Simulation summary

Within HSE, NbB2 (P63/mmc) is found to have a calculated Eg of 0.0 eV. When NbB2 (P6/mmm) is measured, the band gap is 0 eV (a metal, no gap).
RbAgZnS2 (C2/c) (lattice parameters set to RbNaZnS2 values) was studied in DD-r2SCANH+SOC, where its calculated Eg equals 2.7 eV. When unstrained RbAgZnS2 (alloy, I4/mmm) is measured, the band gap is 2.05 eV (UV-vis diffuse reflectance).
RhNi4Al5 (P4/mmm) was studied in HSE, where its calculated Eg equals 0.0 eV.
SnSi3 (P3m1) (-1% uniaxial strain along [0001]) was studied in r2SCANh, where its calculated Eg equals 0.6 eV.
Within HSE, InAl5P3Bi3 (P3m1) is found to have a calculated Eg of 0.0 eV.
Ti5Te (Cmmm) (4 GPa) was studied in r²SCAN, where its calculated Eg equals 0.0 eV.
Within LDA, BaHfN2 (I-42d) is found to have a calculated Eg of 2.0 eV. In experiments on BaHfN2 (P4/nmm), the band gap is 2.17 eV (polycrystal, optical absorption edge).
Within HSE, Mg2CdHg4S7 (R3m) (+1.5% biaxial strain in the (0001) plane, other dimensions held) is found to have a calculated Eg of 1.0 eV.
Within LDA, Mg3Nb2O8 (R-3m) is found to have a calculated Eg of 4.4 eV.
Within DD-r2SCANH, ordered Mg0.8Zn0.2O (I4/mmm) (3 GPa) is found to have a calculated Eg of 6.4 eV.
Within r2SCANh, InSb2O4Br (P4/mmm) is found to have a calculated Eg of 1.9 eV.
Within LDA, SnSi2 (Imma) (-2.25% (001) biaxial strain) is found to have a calculated Eg of 0.0 eV.
Within HSE, Li6NBr3 (P-3m1) is found to have a calculated Eg of 3.1 eV.
Na3Ag3Sb2 (R-3m) (uniaxial [0001] strain of -1%) was studied in LDA, where its calculated Eg equals 0.0 eV.
Within HSE, TiRh2Si (Fmmm) is found to have a calculated Eg of 0.0 eV.
MgSnF6 (P312) was studied in QSGW, where its calculated Eg equals 11.6 eV.
Within HISS, Ag4Pt2GaSi (P-6m2) is found to have a calculated Eg of 0.0 eV.
Within GW (G₀W₀@PBE), 2H-WSe2 (+1.5% [11-20]/[0001] shear strain) is found to have a calculated Eg of 1.5 eV. In experiments on unstrained WSe2 (2H, P63/mmc), the band gap is 1.2 eV (bulk, indirect).
Within HSE, Mg2Zr2Cd (I4/mmm) is found to have a calculated Eg of 0.0 eV.
Within HSE06+D3(BJ), Hf2ZrS2Te2Se2 (C2/m) is found to have a calculated Eg of 0.0 eV.
Within HSE, CsKAg2O4 (C2) is found to have a calculated Eg of 2.9 eV.
Within GGA-PBEsol, MgZn2O3 (I-4m2) (8 GPa) is found to have a calculated Eg of 1.5 eV. In experiments on MgZn2O3 (alloy, P63mc), the band gap is 3.99 eV (film, optical transmission).
Within HSE, BaMgOS (P63mc) is found to have a calculated Eg of 4.6 eV.
Within GGA-PBEsol, SrLa2Se3 (P-3m1) is found to have a calculated Eg of 0.0 eV.